Computed values

Crystal, Symmetry, Case, Method, Remark, Result, lab value
tetragonal ordered PbS0.2Se0.8, I4/mmm, -1.5% biaxial strain in the (110) plane, MACE-MPA-0 (machine-learned potential), -, V/N 28.9 Å³/atom, -
BAlN2, P-4m2, "-1.5% biaxial strain in the (001) plane, other dimensions held", r²SCAN, -, calculated minimum direct band gap 3.697 eV, -
FeCoNi2, Pmma, -0.8% biaxial strain in the (001) plane, GGA-PBEsol, -, density of electronic states g(E) within roughly 0.2 eV on either side of the Fermi level 0.713 states/eV per atom; spin polarization around the Fermi energy -51.35 %; highest spin magnetic moment among all atomic sites 2.671 μ_B; strain-induced change in total energy 2.093 meV atom⁻¹; average of the two in-plane principal stresses (tension taken as positive) -3.760 GPa, -
As2Te3, -, "sheet, +1.5% uniaxial strain along a shortest lattice vector", r²SCAN, -, strain-induced change in total energy 1.512 meV atom⁻¹; 2D uniaxial stress σ (positive in tension) 0.777 N/m, -
tetragonal ordered Cd0.5Zn0.5S, P-4m2, "+1% biaxial strain in the (110) plane, other dimensions held", GGA-PBE, without LO-TO splitting, top zone-centre optical mode 285 cm^-1, -
orthorhombic SnGeHf2O8, Cmm2, at 4 GPa, PET-OMat-S (machine-learned potential), -, V/N 11.7 Å³/atom, -
orthorhombic Bi2Te3 (bismuth telluride), Pnma, -, PBE+D3(BJ), -, V/N 33.2 Å³/atom, Bi2Te3 (R-3m): volume = 33.95 Å³/atom (diffraction)
rhombohedral Mg2AsBr, R-3m, -, HSE06@PBE, -, calculated energy band gap 1.42 eV, -